Within r²SCAN+rVV10, the sodium copper bromide NaCuBr2 (space group R-3m) is found to have a V/N of 21.9 Å³/atom.

ordered CdS0.5Se0.5 (space group R3m) was studied in Stillinger-Weber (force field), where its V/N equals 26.2 Å³/atom.

Ga2NAs (space group P3m1) was studied in DFT (PBE), where its V/N equals 17.6 Å³/atom.

the sodium mercury antimonide NaHgSb (space group P63/mmc) was studied in DFT (PBE), where its V/N equals 30.6 Å³/atom.

Within PBE+U, the silver iron fluoride AgFeF3 (space group Pnma) is found to have a V/N of 13.6 Å³/atom.

Sn2SbNbO6 (space group P4/mmm) was studied in DFT (PBE), where its V/N equals 14.3 Å³/atom.

Within PBE+D3(BJ), ordered GaTe0.25Se0.25S0.5 (space group P3m1) (biaxially strained by -3.6% in the (0001) plane) is found to have a V/N of 23.1 Å³/atom.

Within LAK, alpha-Sn (space group Fd-3m) (-0.5% biaxial strain in the (001) plane) is found to have a V/N of 37.8 Å³/atom. Experimentally, unstrained Sn (Fd-3m) has a volume of 34.19 Å³/atom (diffraction).

ordered Zr0.5Hf0.5N (space group Pmmn) (-2.25% uniaxial deformation along [010]) was studied in PET-OMat-S (machine-learned potential), where its V/N equals 11.8 Å³/atom.

Within MACE-MPA-0 (machine-learned potential), the zirconium vanadium carbide ZrVC2 (space group P4/mmm) is found to have a V/N of 11.1 Å³/atom.

ordered Sr0.5Ba0.5RuO3 (space group Fm-3m) (at a pressure of 2 GPa) was studied in AM05 (remark: doubtful), where its V/N equals 12.2 Å³/atom.

Within PET-OMat-S (machine-learned potential), NiRu (space group R-3m) is found to have a V/N of 12.5 Å³/atom.

Within PET-OMAD-S (machine-learned potential), TaPtAl2 (space group I4/mmm) is found to have a V/N of 15.7 Å³/atom.

trigonal Te (space group P3221) (+0.8% uniaxial deformation along [1-100]) was studied in revPBE, where its V/N equals 36.9 Å³/atom. Experimentally, unstrained Te (P3121) has a volume of 33.94 Å³/atom (diffraction).

Within rigid-ion Morse (force field), rhombohedral BaTiO3 (space group R3m) (+0.8% biaxial strain in the (10-10) plane) is found to have a V/N of 13.0 Å³/atom. In the lab, unstrained BaTiO3 (R3m) shows a volume of 12.84 Å³/atom (diffraction).

the magnesium tin oxide MgSnO3 (space group R32) was studied in SevenNet-l3i5 (machine-learned potential), where its V/N equals 11.7 Å³/atom.

SnHgSTe (space group Pmm2) was studied in DFT-LDA, where its V/N equals 26.4 Å³/atom.

Within MACE-MPA-0 (machine-learned potential), the Nb-W compound NbW (space group Cmmm) is found to have a V/N of 17.0 Å³/atom.

Within DFT (PBEsol), TaW (space group Cmmm) (+1.2% biaxial strain in the (001) plane) is found to have a V/N of 16.7 Å³/atom.

Within DFT-LDA, the yttrium cadmium bismuth oxide YCd4BiO4 (space group P4/mmm) is found to have a V/N of 17.6 Å³/atom.

Within CHGNet 0.3.0 (machine-learned potential), the Na-Gd-Ga compound NaGdGa6 (space group P4/mmm) (biaxially strained by -3% in the (110) plane) is found to have a V/N of 19.4 Å³/atom.

Within PET-OMat-S (machine-learned potential), TaVNbCN2 (space group Amm2) (-3% biaxial strain in the (010) plane) is found to have a V/N of 10.6 Å³/atom.

AuGaSi (space group F-43m) was studied in RPBE, where its V/N equals 19.4 Å³/atom.

ordered In0.5Ga0.5Se0.5Te0.5 (space group Ima2) was studied in MACE-MPA-0 (machine-learned potential), where its V/N equals 29.5 Å³/atom.